[GGA-PBEsol] tetragonal InAuAg₂ (P4/mmm): volume per atom = 18 Å^3/atom
[HSE] tetragonal ordered BiOCl₀.₅Br₀.₅ (P4mm) (remark: doubtful: it relaxed to a cell whose proportions differ from the given one's by over 8%): enthalpy of formation = -1.2 eV atom⁻¹
[r²SCAN] tetragonal Al₂Co₃Nb (P4/mmm): a-axis length = 2.782 Å, unit cell dimension c = 9.400 Å, ρ_calc = 7.386 g cm⁻³, average nearest-neighbor distance = 2.475 Å, minimum first-shell distance around Nb = 2.678 Å, maximum first-shell Nb–neighbour separation r_max = 2.782 Å
[GGA-PBEsol] rhombohedral PtLa₂Ba (R3m), same cell size and shape as BaLa₂Co (remark: without LO-TO splitting): highest phonon wavenumber at q = 0 (without LO–TO splitting) = 129 1/cm
[OFR2] cubic Ir₇Ti (Fm-3m), (001)-plane biaxial strain: -2%: average DOS within approximately ±0.2 eV of the Fermi level = 0.597 states/eV per atom, elastic strain energy = 24.07 meV atom⁻¹, ⟨σ∥⟩ (tension positive) = -13.90 GPa
[HSE] rhombohedral AgPdSrMg (R3m): average DOS within approximately ±0.2 eV of the Fermi level = 0.314 states/eV per atom, average band velocity magnitude at EF = 9.090 10⁵ m/s
[GFN1-xTB (tight binding)] monoclinic ZnPb₃Te₄ (C2/m): bulk elastic modulus = 72 GPa
[HSE] orthorhombic AlNiPtCo₂Si (I2₁2₁2₁): average DOS within approximately ±0.4 eV of the Fermi level = 0.495 states/eV per atom
[PET-OMAD-S (machine-learned potential)] NaAgAl2S2Te2 (C2): Debye temperature derived from elastic moduli = 220.8 K
[r²SCAN] LiCa2AsO (P4/mmm), on the lattice of LiCa2PO: calculated VBM–CBM gap = 0.6 eV
[GGA-PBEsol] Ir2NiPt2 (R-3m): magnetic moment per atom = 0.1 Bohr magnetons per atom
[GGA-PBEsol] hexagonal RhY (P6₃/mmc): volume per atom = 21 Å^3/atom [measured: RhY (Pm-3m): volume = 19.77 Å³/atom (diffraction)]
[HSE] rhombohedral SnCdCl₆ (R-3): calculated VBM–CBM gap = 3.2 eV
[HISS] hexagonal ordered Ba₀.₅Sr₀.₅Mg₂Ag₃ (P6/mmm), (10-10)-plane biaxial strain: +3%: average DOS within approximately ±0.4 eV of the Fermi level = 0.392 states/eV per atom
[PET-OMat-S+D3(BJ) (machine-learned potential)] triclinic AlCuCOCl₄ (P-1), -0.5% [100] uniaxial strain: volume per atom = 23 Å^3/atom [measured: unstrained AlCuCOCl4 (P-1): volume = 24.41 Å³/atom (298 K, diffraction)]
[HSE] rhombohedral Ni₃RuY₂ (R-3m): volume per atom = 16 Å^3/atom
[GGA-PBEsol] cubic PtMoHf₂ (Fm-3m): C44 = 84.85 GPa, Poisson's ratio (Hill) = 0.301, longitudinal sound velocity vl (polycrystalline) = 4.520 km/s, polycrystalline shear wave velocity = 2.412 km/s, Debye temperature derived from elastic moduli = 309.7 K
[HSE06+D3(BJ)] monoclinic Sb₃GaSe₄Te₂ (Cm): calculated VBM–CBM gap = 0.7 eV
[HSE] CsAgSeF6 (P312): calculated smallest direct gap = 5.600 eV
[r²SCAN] tetragonal Ta₂ZrWGe₂ (I4mm): volume per atom = 18 Å^3/atom
[HSE] monoclinic Hf₂La₂O₇ (C2/m): wavenumber of the lowest-lying optical phonon at the Brillouin zone centre (negative if imaginary) = 81.26 1/cm
[r²SCAN] orthorhombic CrB (Cmcm), sheared by +0.75% between the [001] and [010] axes: average nearest-neighbor distance = 1.955 Å, minimum first-shell distance around B = 1.766 Å, maximum first-shell B–neighbour separation r_max = 1.774 Å
[GGA-PBEsol] orthorhombic ordered Sn₀.₅Ge₀.₂₅Si₀.₂₅ (Fmm2), (100)-plane biaxial strain: -0.5%: volume per atom = 29 Å^3/atom
[GGA-PBEsol] tetragonal ordered Cs₀.₂₅K₀.₂₅Rb₀.₅MgP (I4mm): hole effective mass mh* harmonically averaged over directions = 0.735 m₀, VRH shear modulus G = 19.18 GPa, E_Hill = 46.38 GPa, C11 = 72.37 GPa, C12 = 8.44 GPa
[r2SCAN+D3(BJ)] 3R-MoS₂, uniaxially strained by +3% along [0001], zero transverse strain: elastic strain energy = 1.707 meV atom⁻¹, uniaxial stress σ (positive in tension) = 1.175 GPa
[rVV10] monoclinic AlSiTe₃ (C2/m), (001)-plane biaxial strain: +1%: volume per atom = 31 Å^3/atom
[r2SCAN+SOC] orthorhombic Mo₉W₂Nb (Immm), (010)-plane biaxial strain: -0.75%: volume per atom = 16 Å^3/atom
[rVV10] trigonal TiAs₂O₆F₂ (P-3): wavenumber of the lowest-lying optical phonon at the Brillouin zone centre (negative if imaginary) = 91.02 1/cm
[HSE12] rhombohedral CrCuSe₂ (R3m), 10 GPa: magnetic moment per atom = 0.8 Bohr magnetons per atom
[PET-OMat-S+D3(BJ) (machine-learned potential)] orthorhombic ordered InP₀.₈As₀.₂ (Imm2): bulk elastic modulus = 62 GPa
[r²SCAN] trigonal PbInO₃ (P-31m): ρ_calc = 6.647 g cm⁻³, average nearest-neighbor distance = 2.109 Å, a-axis length = 5.580 Å, unit cell dimension c = 6.856 Å, average nearest-neighbor distance at the 6-coordinate In site = 2.161 Å
[HSE] orthorhombic PdFe (Fddd) (remark: doubtful: this method may have relaxed the cell to another structure than the given one): volume per atom = 14 Å^3/atom